First-principles data

DFT-r2SCAN run on Sc3Co4Al (I4/mmm) finished: bulk modulus = 108 GPa
r2SCAN+rVV10 run on Rb2Mo3Tc3Sb3Se3 (P-6) finished: bulk modulus = 34 GPa
r2SCAN+rVV10 run on BiGaS3 (Pm) finished: bulk modulus = 34 GPa
r2SCAN+rVV10 run on Ca9YCu8O16Cl4 (Cmmm) finished: bulk modulus = 102 GPa
DFT-r2SCAN run on Ag3Zn4F12 (Im-3) finished: bulk modulus = 101 GPa
DFT-r2SCAN run on NaCu4O5 (P-1) finished: bulk modulus = 91 GPa
DFT-r2SCAN run on Mg3Mn2Ti5N10 (P-1) finished: bulk modulus = 193 GPa
r2SCAN+rVV10 run on ZnGaPS (R3m) finished: bulk modulus = 85 GPa
r2SCAN+rVV10 run on B2SeS (R3m) finished: bulk modulus = 55 GPa
DFT-r2SCAN run on ZrTaBC (Cmcm) finished: bulk modulus = 257 GPa
r2SCAN+U+rVV10 run on CuVMoO6 (P-1) finished: bulk modulus = 103 GPa
DFT-PBEsol run on Sr2ZnO3 (Immm) finished: bulk modulus = 102 GPa
DFT-r2SCAN run on Ir10Cu2Au16Be12Cd2Al3 (Cm) finished: bulk modulus = 173 GPa
DFT-r2SCAN run on Be2Ga2Al4O11 (C2/c) finished: bulk modulus = 196 GPa
r2SCAN+rVV10 run on BaCu (P63/mmc) finished: bulk modulus = 19 GPa
DFT-r2SCAN run on Co3Ge2Sb (P6/mmm) finished: bulk modulus = 171 GPa
DFT-r2SCAN run on SrZr2N3 (P63mc) finished: bulk modulus = 186 GPa
r2SCAN+rVV10 run on indium monotelluride (InTe) (P-6m2) finished: bulk modulus = 23 GPa [experiment: InTe (I4/mcm): bulk modulus = 28.7 GPa (high-pressure diffraction)]
r2SCAN+rVV10 run on Zn3SnO2F6 (P2/m) finished: bulk modulus = 135 GPa
r2SCAN+U+rVV10 run on Fe2Cr3O12 (P-1) finished: bulk modulus = 48 GPa
r2SCAN+rVV10 run on Li5Bi4S9 (I4/mmm) finished: bulk modulus = 52 GPa
DFT-r2SCAN run on LaZn3Al2 (Cmmm) finished: bulk modulus = 81 GPa
DFT-r2SCAN run on FeCo7Cu2Te2 (P-3m1) finished: bulk modulus = 56 GPa
r2SCAN+U run on GaVF5 (C2/c) finished: bulk modulus = 68 GPa
DFT-r2SCAN run on Ba2Nb2O5N (P4/mmm) finished: bulk modulus = 188 GPa
DFT-r2SCAN run on Ti39N41 (P-3m1) finished: bulk modulus = 294 GPa
DFT-r2SCAN run on OsBe4Ge (F-43m) finished: bulk modulus = 189 GPa
r2SCAN+rVV10 run on CdF2·2H2O (C2221) finished: bulk modulus = 59 GPa
DFT-r2SCAN run on Fe2P-type Pt2Ge (P-62m) finished: bulk modulus = 187 GPa
DFT-r2SCAN run on Be3WN4 (Pnma) finished: bulk modulus = 181 GPa
r2SCAN+rVV10 run on Ga5SbAs4 (P21) finished: bulk modulus = 70 GPa
DFT-r2SCAN run on GaNb2O5 (P21/m) finished: bulk modulus = 53 GPa